DFT results

With PBEsol+U, we obtain for Zr2SnTiO8 (space group I-42m) a theoretical band gap of 2.14 eV.

With rev-vdW-DF2, we obtain for ordered TiSe0.5Te1.5 (space group P21/m) (same cell size and shape as Mo2SeTe3) a theoretical band gap of 0.00 eV.

With DFT (PBEsol), we obtain for cubic LaCoO3 (space group Pm-3m) (pressurized to 5 GPa) a theoretical band gap of 0.00 eV. As measured, LaCoO3 (rhombohedral distorted perovskite, R-3c) at ambient pressure has a band gap of 0.6 eV.

Calculations on BaPbZr2O6 (space group Pmm2) with HSE06@PBE yield a theoretical band gap of 4.94 eV.

Calculations on a sheet of Mo3SnTe8 (+2.4% biaxial strain in its plane) with DFT (PBE) yield a theoretical band gap of 0.00 eV.

Calculations on CaHBr (space group P4/nmm) (+1% biaxial strain in the (001) plane) with GW (G₀W₀@PBE) yield a theoretical band gap of 6.10 eV.

With optB88-vdW, we obtain for SnO2 (space group P21/c) (on the lattice of ZrO2) a theoretical band gap of 0.64 eV. Measurements on unstrained SnO2 (P42/mnm) find a band gap of 3.6 eV (300 K, optical).

With r2SCAN+rVV10, we obtain for tetragonal SrZrO3 (space group I4/mcm) a theoretical band gap of 4.19 eV.

Calculations on InBN2 (space group P3m1) (same cell size and shape as GaBN2) with WC yield a theoretical band gap of 1.45 eV.

With optB88-vdW, we obtain for ScHf2Nb (space group Pmm2) a theoretical band gap of 0.00 eV.

Calculations on B1 NaI with GW (G₀W₀@LDA) yield a theoretical band gap of 5.57 eV. In the lab, NaI (Fm-3m) shows a band gap of 5.9 eV (at an uncertain temperature).

Calculations on NaLaHfSnO6 (space group I-4) (under uniaxial strain of -1.6% in the [110] direction) with DFT (PBEsol) yield a theoretical band gap of 4.06 eV.